First-principles data

Within DFT-PBEsol, hexagonal LaSc3 (space group P-6m2) is found to have a direction-averaged ρλ of 13.74 10⁻¹⁶ Ω m², a basal-plane resistivity scaling figure of merit (ρ0λ) of 14.09 10⁻¹⁶ Ω m², a c-axis resistivity scaling figure of merit (ρ0λ) of 13.11 10⁻¹⁶ Ω m², a Poisson's ratio from the Hill-averaged bulk and shear moduli of 0.293, a longitudinal wave speed cL in a polycrystal of 4.209 km s⁻¹ and a vt (polycrystal) of 2.278 km s⁻¹. Sc2SeS (space group R-3m) was studied in DFT-PBEsol, where its C13 equals 73.51 GPa, its C33 equals 151.4 GPa, its C44 equals 76.06 GPa, its Poisson's ratio from the Hill-averaged bulk and shear moduli equals 0.280, its longitudinal wave speed cL in a polycrystal equals 6.034 km s⁻¹ and its vt (polycrystal) equals 3.334 km s⁻¹. rhombohedral TaNbMoP3 (space group R3) was studied in PET-OMAD-S (machine-learned potential), where its VRH shear modulus G equals 109.1 GPa, its Young's modulus (Voigt–Reuss–Hill average) equals 275.8 GPa, its C11 equals 264.8 GPa, its C12 equals 118.0 GPa, its C13 equals 163.8 GPa and its C33 equals 392.2 GPa. TiRh2Ge (space group I4/mmm) was studied in LDA (VWN), where its density of states within about 0.4 eV of the Fermi energy equals 0.543 states/eV per atom. Within hybrid DFT (HSE06), monoclinic KInS (space group P2_1/m) ((001) plane strained biaxially by +1%) is found to have a calculated minimum direct energy gap of 1.862 eV. Within r²SCAN+rVV10, ZrMn2O6 (space group P-31m) (at 5 GPa) (remark: not the ground state) is found to have a calculated Eg of 2.17 eV. cubic MnTl12 (space group Im-3) was studied in AM05, where its density of states within about 0.4 eV of the Fermi energy equals 0.546 states/eV per atom, its spin polarization near the Fermi level equals -16.98 % and its highest spin magnetic moment among all atomic sites equals 3.945 μ_B. zinc-blende GaAs (space group F-43m) was studied in DFT (LDA), where its calculated Eg equals 0.25 eV. Measurements on it find a band gap of 1.4 eV (300 K). tetragonal Ga2At3 (space group I4_1/amd) ((110) plane strained biaxially by +1.5%) was studied in DFT (r2SCAN), where its unit-cell edge length a equals 6.693 Å, its c-axis lattice parameter equals 17.18 Å, its calculated density equals 6.645 g/cm3, its average nearest-neighbor distance equals 3.372 Å, its d_min(At–first shell) equals 3.347 Å and its lattice strain perpendicular to the (110) planes equals -1.417 %. monoclinic SrGa4O7 (space group C2/c) (+1.5% uniaxial deformation along [010], cell otherwise fixed) was studied in hybrid DFT (HSE06), where its calculated Eg equals 4.28 eV. Within SOGGA, hexagonal LaYO3 (lanthanum yttriate) (space group P-6m2) is found to have a calculated minimum direct energy gap of 2.038 eV. cubic TiRuAl2 (space group F-43m) was studied in DFT-PBEsol (remark: without LO-TO splitting), where its highest Γ-point phonon frequency equals 380 cm⁻¹. half-Heusler ScPdSb ((001) biaxial strain, ε∥ = +1.5%, ε⊥ = 0) was studied in hybrid DFT (HSE06), where its calculated minimum direct energy gap equals 1.349 eV. Within hybrid DFT (HSE06), trigonal CsTiO6Cl (space group P312) ((0001) plane strained biaxially by +1.2%) is found to have a calculated minimum direct energy gap of 2.900 eV. Within revM11, Cu2HgSiSSe3 (space group Cm) is found to have a calculated minimum direct energy gap of 5.522 eV. tetragonal MoPtZn (space group P4mm) was studied in DFT (r2SCAN) (remark: doubtful), where its bulk resistivity at room temperature equals 38.1 micro-ohm cm. Mg3PdZn2 (space group P4/mmm) was studied in DFT-PBEsol, where its heat of formation equals -0.30 eV per atom. tetragonal AgCu2Sn (space group P4mm) was studied in PET-OMat-S (machine-learned potential), where its VRH shear modulus G equals 16.47 GPa, its Young's modulus (Voigt–Reuss–Hill average) equals 46.32 GPa, its C11 equals 106.5 GPa, its C12 equals 78.40 GPa, its C13 equals 71.02 GPa and its C33 equals 94.35 GPa. orthorhombic Cu3NbSe2Te2 (space group Cmm2) was studied in DFT (r2SCAN), where its K0 equals 37 GPa. Within DFT-PBEsol, rhombohedral Sr2AsBr (space group R-3m) ((0001) biaxial strain, ε∥ = +3.6%, ε⊥ = 0) (remark: without LO-TO splitting) is found to have a highest Γ-point phonon frequency of 143 cm⁻¹. Within SOGGA, orthorhombic Sc2FeRuIn2 (space group Amm2) is found to have a lowest Γ-point phonon frequency excluding acoustic modes (imaginary reported as negative) of 111.7 cm⁻¹. Within HSE06+D3(BJ), 4Hb-tantalum disulphide ((0001) plane strained biaxially by -1%) (remark: without LO-TO splitting) is found to have a highest Γ-point phonon frequency of 425 cm⁻¹. Experimentally, unstrained TaS2 (2H, P63/mmc) has a highest zone-centre phonon of 404 cm⁻¹ (single crystal, 300 K, Raman spectroscopy). triclinic Au2In5Sn3 (space group P1) was studied in DFT (r2SCAN), where its cell volume per atom equals 24.9 Å³/atom. tetragonal Ir2PtRhAl2 (space group P4mm) was studied in DFT (LDA) (remark: doubtful), where its density of states within about 0.4 eV of the Fermi energy equals 0.789 states/eV per atom. trigonal ordered Hg0.25Zn0.75S0.25Te0.75 (space group P3m1) was studied in GAM, where its heat of formation equals -0.25 eV per atom. cubic Li2RuZnC6N6 (space group Fm-3m) was studied in DFT (r2SCAN), where its heat of formation equals 0.01 eV per atom. monoclinic SbN (antimony mononitride) (space group C2/m) was studied in r²SCAN+D3(BJ), where its calculated minimum direct energy gap equals 2.089 eV. tetragonal Ca2MoSeO8 (space group I-4) was studied in DFT-PBEsol (remark: doubtful), where its electron effective mass equals 5.54 mₑ. orthorhombic SrScPt2Ga4 (space group Amm2) was studied in DFT (r2SCAN), where its calculated density equals 8.930 g/cm3, its average nearest-neighbor distance equals 2.667 Å, its unit-cell edge length a equals 6.800 Å, its b lattice parameter equals 4.311 Å, its c-axis lattice parameter equals 10.17 Å and its mean distance d_avg of the 13 nearest atoms from the Sc site equals 3.129 Å. Within r²SCAN+rVV10, trigonal CsCdTlCl6 (space group P312) (remark: doubtful) is found to have a harmonic average of the effective mass of holes over crystal directions of 6.576 mₑ. rhombohedral ordered HgS0.2Se0.2Te0.6 (space group R3m) (uniaxial strain ∥ [0001]: +1%) was studied in SOGGA, where its lowest Γ-point phonon frequency excluding acoustic modes (imaginary reported as negative) equals 15.37 cm⁻¹. Within SCAN, rhombohedral CdAl4As4Te (space group R3m) is found to have a harmonic average of the effective mass of holes over crystal directions of 0.368 mₑ.